1144-type RbCaFe4As4 (P4/mmm): theory against experiment

Lattice constant a
- calculated, GGA-PBE: 3.952 Å
- expt.: 3.876 Å

Lattice constant c
- calculated, GGA-PBE: 12.47 Å
- expt.: 13.104 Å (1144)